Simulation summary

orthorhombic potassium sulphate | DFT-r2SCAN | rms displacement at 298 K (K, a) 0.125 Å | rms displacement at 298 K (K, b) 0.139 Å | rms displacement at 298 K (K, c) 0.134 Å | rms displacement at 298 K (S, a) 0.102 Å | rms displacement at 298 K (S, b) 0.106 Å | rms displacement at 298 K (S, c) 0.102 Å
CsNdS<sub>2</sub> in R-3m | r2SCAN+rVV10 | isochoric specific heat at 298 K 0.278 J/(g K)
Bi<sub>2</sub>CaO<sub>6</sub> in P4<sub>2</sub>/mnm, T/K = 600 | DFT-r2SCAN | lattice thermal conductivity (a) 4.1 W/(m K) | lattice thermal conductivity (b) 4.1 W/(m K) | lattice thermal conductivity (c) 3.9 W/(m K)
Ca<sub>6</sub>HfO<sub>8</sub> in Fm-3m, T/K = 600 | DFT-r2SCAN | median free path (heat carriers) 22 nm | median speed (heat carriers) 3.8 km/s | median lifetime (heat carriers) 5.1 ps
sodium lutetium sulfide (NaLuS<sub>2</sub>) in R-3m, T/K = 300 | DFT-r2SCAN | median speed (heat carriers along the worst direction) 1.8 km/s | median lifetime (heat carriers along the worst direction) 37 ps
AuSbTe in C2/c | HSE06+SOC | undoped conductivity over relaxation time (best conducting, 300 K) 0.0054 ×10¹⁸ per Ω m s | undoped conductivity over relaxation time (best conducting, 600 K) 0.68 ×10¹⁸ per Ω m s | undoped conductivity over relaxation time (best conducting, 900 K) 4.1 ×10¹⁸ per Ω m s | undoped conductivity over relaxation time (second, 300 K) 0.0028 ×10¹⁸ per Ω m s | undoped conductivity over relaxation time (second, 600 K) 0.34 ×10¹⁸ per Ω m s | undoped conductivity over relaxation time (second, 900 K) 2.0 ×10¹⁸ per Ω m s
CoPS in Pca21 | DFT-r2SCAN | highest polar longitudinal frequency 497 cm-1
F<sub>7</sub>PaRb<sub>2</sub> in C2/c, electrons | HSE06+SOC (remark: The electrons are so heavy that they may hop rather than move in bands, which the calculation assumes) | highest power factor over relaxation time (300 K) 0.70 ×10¹⁰ W/(m K² s) | highest power factor over relaxation time (600 K) 0.67 ×10¹⁰ W/(m K² s) | highest power factor over relaxation time (900 K) 0.58 ×10¹⁰ W/(m K² s)
calcium ruthenium trioxide (CaRuO<sub>3</sub>) in Cmcm | DFT-r2SCAN | calculated band gap 0.39 eV [experiment: CaRuO3 (Pnma): band gap 0 eV (a metal, no gap)]
Lu2Hf2O7 in C2/m, at 300 K | DFT-r2SCAN | frequency below which heat is carried (50%) 43 cm-1 | frequency below which heat is carried (90%) 210 cm-1
F<sub>6</sub>Rb<sub>2</sub>Th in P-62m, T/K = 300 | DFT-r2SCAN | median free path (heat carriers) 6.5 nm | median speed (heat carriers) 1.9 km/s | median lifetime (heat carriers) 3.7 ps
As<sub>2</sub>BaPd in Cmcm, electrons | HSE06+SOC | Seebeck coefficient at 600 K (doping 1e+18 per cm³) 2 μV/K | Seebeck coefficient at 600 K (doping 1e+19 per cm³) 2 μV/K | Seebeck coefficient at 600 K (doping 1e+20 per cm³) 2 μV/K | Seebeck coefficient at 600 K (doping 1e+21 per cm³) 0 μV/K
defect chalcopyrite Al<sub>2</sub>HgSe<sub>4</sub> | DFT-r2SCAN | rms displacement at 298 K (Hg, c) 0.154 Å | rms displacement at 298 K (Hg, perpendicular to c) 0.138 Å | rms displacement at 298 K (Al, c) 0.102 Å | rms displacement at 298 K (Al, perpendicular to c) 0.107 Å | rms displacement at 298 K (Se, c) 0.109 Å | rms displacement at 298 K (Se, perpendicular to c) 0.108 Å
Al<sub>3</sub>B<sub>4</sub>LaO<sub>12</sub> in R32 | DFT-r2SCAN | rms displacement at 298 K (La, c) 0.075 Å | rms displacement at 298 K (La, perpendicular to c) 0.071 Å | rms displacement at 298 K (Al, c) 0.063 Å | rms displacement at 298 K (Al, perpendicular to c) 0.059 Å | rms displacement at 298 K (B, c) 0.072 Å | rms displacement at 298 K (B, perpendicular to c) 0.060 Å
LiC<sub>5</sub>H<sub>3</sub>O<sub>2</sub>N<sub>4</sub>·2H<sub>2</sub>O in P1, holes | r2SCAN+SOC (remark: The holes are so heavy that they may hop rather than move in bands, which the calculation assumes) | Seebeck coefficient at 300 K (doping 1e+18 per cm³) 733 μV/K | Seebeck coefficient at 300 K (doping 1e+19 per cm³) 535 μV/K | Seebeck coefficient at 300 K (doping 1e+20 per cm³) 338 μV/K | Seebeck coefficient at 300 K (doping 1e+21 per cm³) 150 μV/K
BaBiSe2F in P4/nmm | DFT-HSE06 | electronic permittivity 12.4 | refractive index 3.52 | birefringence 1.648 | reflectance below the gap 0.311 | electronic polarisability 25.3 Å³ per formula unit